Experimentally, Ir3La2Ge5 (Ibam) has a band gap of 0 eV (a metal, no gap). According to DFT (r2SCAN), orthorhombic Ir3La2Ge5 (space group Ibam, no. 72) has a calculated band gap of 0.0 eV.

At the DFT (r2SCAN) level, orthorhombic Zr3BSe2 (space group Fddd, no. 70) shows a mean Bader charge on zirconium atoms of 1.61 e, a mean Bader charge on boron atoms of -2.16 e and a mean Bader charge on selenium atoms of -1.33 e.

At the DFT (r2SCAN) level, cubic Al2IrTi3C (space group Fd-3m, no. 227) shows an absolute value of eQV_zz/h at the aluminum nucleus of 2.13 MHz, a maximum aluminum nuclear quadrupole resonance (NQR) frequency of 0.639 MHz, a main component Vzz of the EFG tensor at C of -0.28 ×10²¹ V/m² and an asymmetry parameter η of the C EFG tensor of 0.00.

At the DFT (r2SCAN) level, orthorhombic RhLaC2 (space group Amm2, no. 38) shows a CIE 1976 lightness of 73, a redness (a*) of -1, a b* (CIELAB color) of 6 and a metric chroma C*ab of 6.

According to r2SCAN+rVV10, monoclinic NpPaSr2S6 (space group P2_1/c, no. 14) has a net magnetic moment μ of 0.4 μB/atom.

According to hybrid DFT (HSE06), CsHS2O7 (space group P-1) has a calculated minimum direct band gap of 7.50 eV and a calculated band gap including spin-orbit coupling of 7.50 eV.

At the r2SCAN+SOC level, monoclinic Tl5FrCl6 (space group C2/m, no. 12) shows a valence-band spin-splitting energy of 0.00 meV, a spin-splitting coefficient αVB of 0.00 eV Å, a conduction-band spin splitting of 0.00 meV and a spin-splitting strength α in the conduction band of 0.00 eV Å.

At the r2SCAN+rVV10 level, hexagonal Sr3Ba3Sb4As2 (space group P-62m, no. 189) shows an energy above the convex hull of 30 meV/atom, an E_coh of 3.70 eV per atom, a density of 4.85 g cm⁻³ and a formation energy with SOC of -1.214 eV per atom.

According to DFT (r2SCAN), orthorhombic GaCoEr (space group Pnma, no. 62) has an E_form of -0.5 eV per atom.

At the DFT (r2SCAN) level, monoclinic PtGe (space group C2/m, no. 12) shows a spectral extent of optical hyperbolicity of 0.00 eV and a mean imaginary part of the interband dielectric function from 800 to 2500 nm of 36.

According to DFT (r2SCAN), tetragonal Ga3Pt4MgY2 (space group P-4m2, no. 115) has a Pt–Ga nearest-neighbor distance of 2.47 Å, a Mg–Pt nearest-neighbor distance of 2.64 Å and an Y–Pt nearest-neighbor distance of 3.11 Å.

At the DFT (r2SCAN) level, tetragonal PuAg2CaS4 (space group I-4m2, no. 119) shows a mean Bader charge on silver atoms of 0.50 e, a mean Bader charge on calcium atoms of 1.50 e, a mean Bader charge on plutonium atoms of 1.94 e and a mean Bader charge on sulfur atoms of -1.11 e.